DFT results

DFT-PBEsol gives PbSrTi2O6 in P4/mmm (at 4 GPa) a calculated energy band gap of 1.95 eV. In experiments on Pb0.5Sr0.5TiO3 (alloy), the optical gap is 3.55 eV (film).
PET-OMat-S (machine-learned potential) gives CaPb2Te2Se in No. 71 a G_Hill of 22.23 GPa, an aggregate Young's modulus Y (VRH) of 56.48 GPa, a ν (Hill average) of 0.271, a speed of sound (longitudinal, polycrystalline) of 3.261 km s⁻¹, a transverse acoustic velocity v_T in polycrystalline form of 1.829 km s⁻¹ and a Debye temperature from elastic constants of 189.2 K.
DD-RSH-CAM gives FrRbK2Cl4 in No. 10 an optical absorption threshold at 10 per micron of 8.899 eV, a reflectivity at 589 nm of 3.856 %, a n at 589 nm of 1.489, an Im(ñ) at 589 nm of 0.000, a n at 193 nm of 1.595 and an Im(ñ) at 193 nm of 0.000.
DFT-r2SCAN predicts that MnRhCoGe in No. 216 (-2% uniaxial deformation along [111]) has a magnetic moment per atom of 1.26 Bohr magnetons per atom. When MnRhCoGe (LiMgPdSn-type (Y-type) cubic Heusler, F-43m) is measured, the saturation moment per atom is 1.225 μB (5 K, vibrating sample magnetometry up to 50 kOe).
DFT-HSE06 gives titanium dioxide (TiO2) in No. 227 a calculated energy band gap of 5.00 eV. Experiment gives TiO2 (phase not stated) a band gap of 3.0 eV (bulk).
PET-MAD-S 1.6 (machine-learned potential) predicts that Sn3SeTe2 in No. 139 (+1.5% uniaxial deformation along [001]) has a strain energy of 2.137 meV/atom and a uniaxial stress (tension positive) of 1.431 GPa.
GAM predicts that iodine (I) in No. 139 (at a pressure of 4 GPa) has an electronic DOS in a window of about ±0.2 eV centered on the Fermi energy of 0.477 states/eV per atom and a mean Fermi speed of 12.56 10⁵ m/s.
DFT-r2SCAN gives Na4SrAs2 in No. 166 a hole effective mass (harmonic mean over directions) of 0.617 m₀.
DFT-r2SCAN predicts that MnAuF6 in R-3 (remark: doubtful: it includes the strain energy of another functional's geometry) has an enthalpy of formation of -1.92 eV atom⁻¹.
DFT (LDA) gives carbon ditelluride (CTe2) in No. 60 (under biaxial strain of +1.6% in the (001) plane, other dimensions fixed) a calculated energy band gap of 1.18 eV.
DFT-r2SCAN gives Zr3VCN3 in No. 123 (with the lattice vectors of Zr3HfCN3) a mean distance to the closest neighbouring atom of 2.299 Å and an average distance from the V site to its 6 nearest neighbors of 2.300 Å.
vdW-DF2 predicts that cadmium telluride (CdTe) in No. 194 (at a pressure of 4 GPa) (remark: doubtful) has an electronic DOS in a window of about ±0.2 eV centered on the Fermi energy of 0.452 states/eV per atom.
SCAN+rVV10 gives Nb2SSeTe2 in P3m1 (+1% biaxial strain in the (0001) plane, other dimensions held) an electronic DOS in a window of about ±0.4 eV centered on the Fermi energy of 0.725 states/eV per atom.
PET-OMat-S (machine-learned potential) gives RuNi4 in No. 71 a G_Hill of 95.29 GPa, an aggregate Young's modulus Y (VRH) of 249.0 GPa, a ν (Hill average) of 0.306, a speed of sound (longitudinal, polycrystalline) of 5.910 km s⁻¹, a transverse acoustic velocity v_T in polycrystalline form of 3.123 km s⁻¹ and a Debye temperature from elastic constants of 461.6 K.
DFT-r2SCAN predicts that Mg3Cu2Zn2P4 in P-3m1 (-2.4% uniaxial strain along [11-20], other dimensions held) has an electronic DOS in a window of about ±0.4 eV centered on the Fermi energy of 0.057 states/eV per atom, a strain energy of 5.643 meV/atom and a uniaxial stress (tension positive) of -4.750 GPa.
GFN1-xTB (tight binding) predicts that Pt7Cu in No. 225 (+2% uniaxial deformation along [111]) has an atomic volume of 16.8 Å3/atom. In the lab, unstrained Pt7Cu (Fm-3m) shows a volume of 14.77 Å³/atom (diffraction).
MACE-MPA-0 (machine-learned potential) gives Ni12AlAgCu2 in No. 2 (-1.5% isotropic strain within the (010) plane) an atomic volume of 11.4 Å3/atom.
r²SCAN+D3(BJ) predicts that Ta2ReS2Se4 in No. 156 has an electronic DOS in a window of about ±0.2 eV centered on the Fermi energy of 0.686 states/eV per atom.
HSE12s gives TaMnSe5 in P21/m (+1.5% uniaxial strain along [010]) (remark: not the ground state) a magnetic moment per atom of 0.55 Bohr magnetons per atom.
SCAN gives CrPt2In in No. 123 (-1.2% isotropic strain within the (001) plane) a largest single-site spin moment (m_max) of 3.690 μB.
DFT-PBEsol gives Ta2Nb5 in No. 139 (+2% isotropic strain within the (001) plane) an electronic DOS in a window of about ±0.2 eV centered on the Fermi energy of 1.473 states/eV per atom, a strain energy of 10.60 meV/atom and an avg. in-plane stress (+ = tension) of 5.014 GPa.
DFT-PBEsol gives In3Ga2BSb6 in No. 156 (-2% isotropic strain within the (11-20) plane) an atomic volume of 28.9 Å3/atom.
rev-vdW-DF2 gives Mo3S4Se2 in No. 8 (+3% isotropic strain within the (001) plane) an atomic volume of 19.2 Å3/atom.
DFT-HSE06 predicts that MgCdBeSnS4 in No. 82 has an atomic volume of 22.8 Å3/atom.
SevenNet-0 (machine-learned potential) predicts that Cd2Ti2SnO8 in No. 12 has a lowest zone-center optical phonon frequency (negative if imaginary) of 70.00 1/cm.
DFT-r2SCAN predicts that AgCuO2 in No. 14 has a calculated energy band gap of 0.00 eV.
DFT-PBEsol predicts that Ba2SnO4 in Fddd has an enthalpy of formation of -2.31 eV atom⁻¹.
DFT-PBEsol gives Pb2Ti3O8 in No. 12 an enthalpy of formation of -2.56 eV atom⁻¹.
DFT-r2SCAN predicts that SrGa2AsPO7 in No. 146 has an enthalpy of formation of -2.14 eV atom⁻¹.
rev-vdW-DF2 predicts that Ta2NbSnSe8 in Pmm2 has an atomic volume of 23.4 Å3/atom.
DFT-HSE06 gives RbCrVCl6 in No. 149 a calculated energy band gap of 1.66 eV.
r²SCAN+D3(BJ) gives C8H6N2S6 in No. 14 (at a pressure of 1 GPa) a lowest zone-center optical phonon frequency (negative if imaginary) of 31.12 1/cm.